PBEsol predicts that ZrAu2 [I4/mmm] (fixed TiAu2 cell) has a density of states within about 0.2 eV of the Fermi level of 0.464 states/eV per atom, a mean Fermi velocity of 2.566 10⁵ m/s, a Drude plasma energy (mean over directions) of 2.519 eV, a Drude plasma energy (in the basal plane) of 2.725 eV, a Drude plasma energy (along c) of 2.047 eV and a resistivity times mean free path, ρλ (mean over directions) of 31.76 10⁻¹⁶ Ω m².
TPSS gives TaSiC2 [P3m1] a density of states within about 0.2 eV of the Fermi level of 0.479 states/eV per atom and a mean Fermi velocity of 3.304 10⁵ m/s.
PW91 predicts that a 2D sheet of HfSeTe (isotropic in-plane strain of +1.5%) has a density of states within about 0.2 eV of the Fermi level of 0.168 states/eV per atom.
PBE gives InScMn2O6 [P-3m1] (AFM stacking of FM (0001) layers) a density of states within about 0.2 eV of the Fermi level of 0.145 states/eV per atom and a largest spin moment on one atom of 3.808 μB.
r2SCAN predicts that Nb2C [P-3m1] has a density of states within about 0.2 eV of the Fermi level of 0.332 states/eV per atom.
LDA predicts that bct Sn [I4/mmm] (-3.6% uniaxial strain along [100], other dimensions held) has a density of states within about 0.2 eV of the Fermi level of 0.527 states/eV per atom and a mean Fermi velocity of 15.46 10⁵ m/s.
SCAN gives CdSiAs2 [R3m] (+2.4% equibiaxial strain in (0001)) a density of states within about 0.2 eV of the Fermi level of 0.225 states/eV per atom.
PBE predicts that Sb2S2Te [I4/mmm] (P = 2 GPa) (remark: doubtful) has a density of states within about 0.2 eV of the Fermi level of 0.130 states/eV per atom.
PW91 predicts that V4NbC5 [I4/mmm] (fixed Ta4NbC5 cell) has a density of states within about 0.2 eV of the Fermi level of 0.746 states/eV per atom.
LDA predicts that CaGa2 [Fd-3m] has a density of states within about 0.2 eV of the Fermi level of 0.475 states/eV per atom.
GFN1-xTB (tight binding) predicts that NbMoS4 [P-6m2] (-0.75% uniaxial strain along [11-20]) has a density of states within about 0.2 eV of the Fermi level of 0.737 states/eV per atom, an energy relative to the unstrained cell of 0.303 meV/atom and a uniaxial stress, positive in tension of -0.879 GPa.
PBE predicts that Hf3Nb [Pmm2] has a density of states within about 0.2 eV of the Fermi level of 0.936 states/eV per atom and a mean Fermi velocity of 3.453 10⁵ m/s.
RPBE gives Co3NiCu3Zn [P-6m2] a density of states within about 0.2 eV of the Fermi level of 0.800 states/eV per atom, a spin polarisation near the Fermi level of -54.26 % and a largest spin moment on one atom of 1.536 μB.
PW91 gives ReZn [Pm-3m] a density of states within about 0.2 eV of the Fermi level of 0.862 states/eV per atom and a mean Fermi velocity of 5.613 10⁵ m/s.
AM05 predicts that TiMoN2 [P6_3/mmc] (-1% equibiaxial strain in (0001)) has a density of states within about 0.2 eV of the Fermi level of 0.580 states/eV per atom.
PBE gives HfTa2NbSi4 [Pmm2] a density of states within about 0.2 eV of the Fermi level of 0.464 states/eV per atom.
PBE gives Ge2Zn2SeTe3 [P4/mmm] (remark: doubtful) a density of states within about 0.2 eV of the Fermi level of 0.226 states/eV per atom.
r2SCAN predicts that ZnFeO2 [P4/mmm] has a density of states within about 0.2 eV of the Fermi level of 0.320 states/eV per atom, a mean Fermi velocity of 4.487 10⁵ m/s, a spin polarisation near the Fermi level of -57.26 % and a largest spin moment on one atom of 3.216 μB.
r²SCAN+rVV10 gives Sn2SSe3 [P3m1] (on the lattice of W2SSe3) a density of states within about 0.2 eV of the Fermi level of 0.503 states/eV per atom.
PBEsol gives PtPdNi2Ge4 [Pm] (-1% equibiaxial strain in (001)) (remark: doubtful: the average over energy may be far from the value at the Fermi level itself, and can even change the other way) a density of states within about 0.2 eV of the Fermi level of 0.301 states/eV per atom.
PBEsol predicts that Fe2Co3Ag3 [P4mm] (uniaxial strain ε = -0.75% along [001]) has a density of states within about 0.2 eV of the Fermi level of 0.772 states/eV per atom and a largest spin moment on one atom of 2.831 μB.
PBE+rVV10L predicts that NiAs-type AuSn has a density of states within about 0.2 eV of the Fermi level of 0.327 states/eV per atom and a mean Fermi velocity of 11.39 10⁵ m/s.
PW91 predicts that Ag has a density of states within about 0.2 eV of the Fermi level of 0.274 states/eV per atom, a mean Fermi velocity of 13.96 10⁵ m/s, a shear modulus (Hill average) of 27.01 GPa, a Young's modulus (Hill average) of 73.83 GPa, an elastic constant C11 of 112.0 GPa and an elastic constant C12 of 82.73 GPa. As measured, it has a shear modulus of 30 GPa (polycrystal, annealed, commercial purity), a Young's modulus of 81 GPa (fcc, 293 K), a C11 of 120 GPa (fcc, single crystal, 298 K) and a C12 of 94 GPa (single crystal, 300 K).
rev-vdW-DF2 gives Sn5C4Ge [R3m] (-1.5% equibiaxial strain in (0001)) a density of states within about 0.2 eV of the Fermi level of 0.236 states/eV per atom, an energy relative to the unstrained cell of 3.619 meV/atom and a mean in-plane stress, positive in tension of -2.341 GPa.
PBE predicts that InAlB2Sb4 [Cm] (biaxially strained by -3% in the (001) plane, cell otherwise fixed) has a density of states within about 0.2 eV of the Fermi level of 0.140 states/eV per atom.
rev-vdW-DF2 predicts that CrS2 [P-3m1] (-0.8% equibiaxial strain in (0001)) has a density of states within about 0.2 eV of the Fermi level of 0.669 states/eV per atom, a mean Fermi velocity of 2.648 10⁵ m/s, a spin polarisation near the Fermi level of 85.56 %, a largest spin moment on one atom of 2.277 μB, an energy relative to the unstrained cell of 1.102 meV/atom and a mean in-plane stress, positive in tension of -1.221 GPa.
PBEsol+D3(BJ) gives Ga4N3Sb [Amm2] (remark: doubtful) a density of states within about 0.2 eV of the Fermi level of 0.158 states/eV per atom.
PBE gives BaVSe3 [P6_3/mmc] (spin polarization neglected) a density of states within about 0.2 eV of the Fermi level of 0.846 states/eV per atom.
r2SCAN gives NbAs [P-6m2] a density of states within about 0.2 eV of the Fermi level of 0.182 states/eV per atom.
optB86b-vdW predicts that Li2IrZn [F-43m] has a density of states within about 0.2 eV of the Fermi level of 0.315 states/eV per atom and a mean Fermi velocity of 5.887 10⁵ m/s.
PBEsol predicts that IrCu [P-6m2] (on the lattice of CoCu) has a density of states within about 0.2 eV of the Fermi level of 0.863 states/eV per atom, a mean Fermi velocity of 3.971 10⁵ m/s, a Drude plasma energy (mean over directions) of 7.608 eV, a Drude plasma energy (in the basal plane) of 8.381 eV, a Drude plasma energy (along c) of 5.759 eV and a resistivity times mean free path, ρλ (mean over directions) of 5.419 10⁻¹⁶ Ω m².
PBE gives FeCoSi4 [R-3m] (-1.2% equibiaxial strain in (0001)) a density of states within about 0.2 eV of the Fermi level of 0.602 states/eV per atom and a mean in-plane stress, positive in tension of -2.930 GPa.